SnGe3 (P3m1, No. 156) / PET-MAD-S 1.6 (machine-learned potential) (remark: without LO-TO splitting) / highest phonon wavenumber at q = 0 (without LO–TO splitting): 273 1/cm
GaAl2P3 (Cm, No. 8) / r2SCAN meta-GGA (remark: doubtful: it includes the strain energy of another functional's geometry) / total-energy difference E − E(ordered Imm2): -0.287 meV per atom
BaSr2Sn3O9 (P4/mmm, No. 123), biaxial ε_∥ = -1.5%, (001) plane / DFT (PBEsol) / atomic volume: 13.3 Å³ per atom
AgSbS2 (silver antimony sulfide) (R-3m, No. 166) / DFT (PBEsol) (remark: doubtful: the gap is so narrow that the bands may be crossed or inverted) / theoretical smallest valence-to-conduction band gap at the same k-point: 0.850 eV [experimental value: AgSbS2 (miargyrite, monoclinic, Cc): band gap 1.72 eV (powder, diffuse reflectance spectroscopy)]
α-lithium antimonide, external pressure of 4.5 GPa / PBE+D3 / atomic volume: 17.0 Å³ per atom [experimental value: Li3Sb (P63/mmc) at ambient pressure: volume 19.88 Å³/atom (diffraction)]
ReFePtNi (Pmmm, No. 47) / rSCAN (remark: not the ground state; doubtful: it includes the strain energy of another functional's geometry) / formation enthalpy: 0.09 eV per atom
YInN2 (Cm), +3.6% biaxial strain in the (010) plane, other dimensions held / DFT-LDA / theoretical smallest valence-to-conduction band gap at the same k-point: 0.833 eV
Heusler LuCu2In / PET-OMAD-S (machine-learned potential) / formation enthalpy: -0.28 eV per atom
10H-zinc sulfide (P6_3mc, No. 186), external pressure of 4.5 GPa / PBEsol+D3(BJ) / CBM effective mass: 0.18 m_e [experimental value: ZnS (hexagonal (C6v)) at ambient pressure: electron mass 0.28 m_e (single crystal)]
Pt2Ag2AlAs (P4mm, No. 99), biaxial ε_∥ = +0.5%, (100) plane / PET-OMat-S (machine-learned potential) / atomic volume: 17.8 Å³ per atom
SnAl4 (R-3m, No. 166) / DFT (PBE) / formation enthalpy: 0.13 eV per atom
Mo2S3Se (P-3m1), P-3m1 order with 5% unlike pairs / MACE-MPA-0+D3(BJ) (machine-learned potential) / total-energy difference E − E(ordered P3m1): 2.254 meV per atom
WVS2Te2 (P3m1, No. 156) / HSE06 hybrid DFT / total magnetic moment per atom: 0.17 μB/atom
Sc2InN3 (P-3m1), +2% biaxial strain in the (10-10) plane, other dimensions held / r2SCAN meta-GGA (remark: doubtful) / CBM effective mass: 0.57 m_e
Li4WO4 (I4/m, No. 87) / MACE-MPA-0 (machine-learned potential) (remark: doubtful: it relaxed to a cell whose proportions differ from the given one's by over 8%; without LO-TO splitting) / highest phonon wavenumber at q = 0 (without LO–TO splitting): 673 1/cm
PbSnP2 (R3m, No. 160), biaxial ε_∥ = +1.5%, (0001) plane / r²SCAN+D3(BJ) / theoretical smallest valence-to-conduction band gap at the same k-point: 0.816 eV
WSe2 (tungsten diselenide), nanosheet / DFT (PBE) / average nearest-neighbor distance: 2.548 Å / geometric thickness (center to center of the outermost atoms): 3.360 Å / a-axis lattice constant: 3.318 Å / ⟨d⟩ from the Se site to its 3 NNs: 2.548 Å
Li6LaYAs4 (P2/m) / AM05 / theoretical smallest valence-to-conduction band gap at the same k-point: 0.695 eV
B1 sodium iodide, biaxial ε_∥ = +0.8%, (110) plane / DFT-LDA / atomic volume: 30.8 Å³ per atom [experimental value: unstrained NaI (Fm-3m): volume 33.90 Å³/atom (diffraction)]
ZrTi3Si3Ge (Pm, No. 6), biaxial ε_∥ = -4.5%, (001) plane / DFT (PBE) / electronic density of states near the Fermi level (within about 0.2 eV): 0.398 states/eV per atom
Ga2TeSe (R3m, No. 160), biaxial ε_∥ = -1%, (0001) plane / PBE+D3(BJ) / atomic volume: 26.8 Å³ per atom
Sn2CdZnO4 (P4/mmm) / SevenNet-l3i5 (machine-learned potential) / G_H: 28.93 GPa / Young's modulus (Voigt–Reuss–Hill average): 80.79 GPa / C11: 170.8 GPa / C12: 105.1 GPa / C13: 105.8 GPa / C33: 193.7 GPa
TaNbV2O10 (Pm, No. 6) / PET-OMat-S+D3(BJ) (machine-learned potential) / atomic volume: 12.6 Å³ per atom
Ba2ScNbO6 (P4/mmm) / PW91 / atomic volume: 14.5 Å³ per atom